Task: estimate the PBE result for trigonal TaNbS$_2$Se$_2$ [P3m1, trigonal] (+3% biaxial strain in the (0001) plane, other dimensions held).
Answer: density of states within about 0.2 eV of the Fermi level 0.870 states/eV per atom

Q: What does Tersoff (force field) give for alpha-quartz SiO2 [P3221] (-1.2% uniaxial strain along [0001])?
A: The energy relative to the unstrained cell is 0.400 meV/atom and the uniaxial stress, positive in tension is -0.794 GPa.

Q: What does PBEsol give for HfO2 [Pca21] (-1.6% uniaxial strain along [010])?
A: The lattice constant a is 5.233 Å, the lattice constant b is 4.918 Å, the lattice constant c is 5.041 Å, the density is 10.78 g/cm³, the mean distance to the nearest neighbour is 2.045 Å and the shortest distance from Hf to its first shell of neighbours is 2.015 Å.
When unstrained HfO2 (phase not stated) is measured, the density is 10.108 g/cm³ (X-ray diffraction).

Q: What does HSE06@PBE give for a sheet of MoTe2?
A: The electron affinity is 3.37 eV.

Q: What does r2SCAN give for Sb4P3I3 [Pm] (at 2 GPa)?
A: The density of states within about 0.4 eV of the Fermi level is 0.228 states/eV per atom.

Q: What does LDA give for rhombohedral ordered Sc$_{0.5}$In$_{0.5}$N [R$\bar{3}$m, rhombohedral]?
A: The electron effective mass is 0.69 electron masses.

Q: What does PBE give for body-centered tetragonal ZnO?
A: The lowest optical phonon at the zone centre (negative if imaginary) is 45.24 cm⁻¹.

Q: What does PET-OMat-S (machine-learned potential) give for tetragonal ordered KI$_{0.5}$Br$_{0.5}$ [P4/mmm, tetragonal]?
A: The elastic constant C44 is 4.33 GPa, the Poisson's ratio (Hill average) is 0.268, the longitudinal speed of sound in a polycrystal is 2.679 km/s, the transverse speed of sound in a polycrystal is 1.509 km/s and the elastic Debye temperature is 143.3 K.

Task: estimate the PBEsol result for tetragonal ordered Ta$_{0.5}$Nb$_{0.5}$Co$_3$ [P4/mmm, tetragonal] (+0.8% biaxial strain in the (001) plane).
Answer: density of states within about 0.2 eV of the Fermi level 1.005 states/eV per atom, energy relative to the unstrained cell 1.895 meV/atom and mean in-plane stress, positive in tension 3.321 GPa

Task: estimate the MACE-MPA-0 (machine-learned potential) result for Ge2ZrSnO6 [R3m] (-1% biaxial strain in the (10-10) plane).
Answer: volume 14.5 Å³ per atom

Q: What does PBE+U give for LiCuNiF4 [Imma]?
A: The volume is 11.7 Å³ per atom.

Q: What does rev-vdW-DF2 give for hexagonal NbPI [P$\bar{6}$m2, hexagonal] (at 1 GPa)?
A: The lattice constant a is 3.509 Å, the lattice constant c is 12.59 Å, the density is 6.202 g/cm³, the mean distance to the nearest neighbour is 2.677 Å, the shortest distance from I to its first shell of neighbours is 2.836 Å and the longest distance from I to its first shell of neighbours is 2.836 Å.

Task: estimate the PBE result for orthorhombic intermetallic Li$_2$VFeGa [Cmce, orthorhombic].
Answer: formation energy 0.17 eV per atom

Task: estimate the PBE result for rhombohedral sodium bismuth hydride NaBiH$_6$ [R$\bar{3}$, rhombohedral] (-1.5% biaxial strain in the (0001) plane).
Answer: lattice constant c 15.12 Å, density 3.609 g/cm³, mean distance to the nearest neighbour 1.961 Å, shortest distance from Bi to its first shell of neighbours 1.914 Å and longest distance from Bi to its first shell of neighbours 1.914 Å

Q: What does RPBE give for cubic Li$_8$S$_3$O [Pm$\bar{3}$m, cubic]?
A: The volume is 14.1 Å³ per atom.

Task: estimate the PBEsol result for orthorhombic ordered Sn$_{0.5}$Si$_{0.5}$O$_2$ [Pmma, orthorhombic].
Answer: formation energy -1.80 eV per atom

Q: What does PBE+D3 give for rhombohedral Zn$_5$Hg$_2$S$_6$Te [R3m, rhombohedral]?
A: The volume is 22.5 Å³ per atom.

Q: What does SCAN give for monoclinic intermetallic Ag$_2$Cu$_3$Al$_3$ [C2/m, monoclinic]?
A: The density of states within about 0.2 eV of the Fermi level is 0.218 states/eV per atom.

Q: What does PET-OMat-S (machine-learned potential) give for MgCdTe2 [P3m1]?
A: The volume is 35.4 Å³ per atom.

Task: estimate the HSE06@PBE result for trigonal HfSi$_7$C$_8$ [P3m1, trigonal].
Answer: calculated band gap 1.80 eV

Task: estimate the HSE06@PBE result for monoclinic aluminum tantalum oxide AlTaO$_4$ [C2/c, monoclinic] (+1.5% biaxial strain in the (001) plane).
Answer: calculated band gap 5.38 eV

Q: What does rigid-ion Morse (force field) give for orthorhombic Si$_2$GeO$_6$ [C222, orthorhombic] (+2.25% biaxial strain in the (001) plane)?
A: The energy relative to the unstrained cell is 6.012 meV/atom and the mean in-plane stress, positive in tension is 2.854 GPa.

Q: What does r2SCAN give for R8 Ge [R$\bar{3}$, rhombohedral]?
A: The density of states within about 0.2 eV of the Fermi level is 0.072 states/eV per atom.

Task: estimate the PBE result for ilmenite-type AgSbO$_3$ (remark: doubtful: the gap is so narrow that the bands may be crossed or inverted).
Answer: calculated smallest direct gap 0.110 eV
When AgSbO3 (Fd-3m) is measured, the band gap is 2.3 eV (powder, spectroscopic ellipsometry).

Q: What does PBE give for orthorhombic barium titanium ruthenium oxide Ba$_2$TiRuO$_6$ [Pmm2, orthorhombic]?
A: The magnetic moment is 0.06 μB per atom.

Task: estimate the PBE result for Zr3Ti2N5 [I4/mmm].
Answer: volume 11.3 Å³ per atom

Task: estimate the PBE result for tetragonal intermetallic Fe$_6$PtPd$_5$ [P4/mmm, tetragonal] (-1.6% uniaxial strain along [100]).
Answer: density of states within about 0.4 eV of the Fermi level 0.754 states/eV per atom, spin polarisation near the Fermi level -56.00 %, largest spin moment on one atom 2.931 μB and uniaxial stress, positive in tension -4.636 GPa

Q: What does PET-OMAD-S (machine-learned potential) give for orthorhombic cadmium mercury magnesium selenide CdHgMg$_2$Se$_4$ [Pmm2, orthorhombic]?
A: The shear modulus (Hill average) is 13.07 GPa and the Young's modulus (Hill average) is 35.94 GPa.

Task: estimate the PBEsol result for cubic LiCs$_2$SbI$_6$ [Fm$\bar{3}$m, cubic] (+1.5% biaxial strain in the (001) plane, other dimensions held).
Answer: mean distance to the nearest neighbour 3.202 Å, shortest distance from Li to its first shell of neighbours 2.904 Å and longest distance from Li to its first shell of neighbours 2.981 Å

Q: What does PBEsol give for rhombohedral ordered In$_{0.5}$Al$_{1.5}$O$_3$ [R32, rhombohedral] (+2% biaxial strain in the (0001) plane, other dimensions held)?
A: The calculated band gap is 3.33 eV.

Q: What does PBEsol give for Ge2SiN4 [Cc]?
A: The lowest optical phonon at the zone centre (negative if imaginary) is 161.6 cm⁻¹, the mean electronic relative permittivity is 5.401 and the long-wavelength refractive index (mean over directions) is 2.324.

Task: estimate the BLYP result for trigonal CSi$_3$O$_8$ [P3m1, trigonal].
Answer: calculated band gap 5.11 eV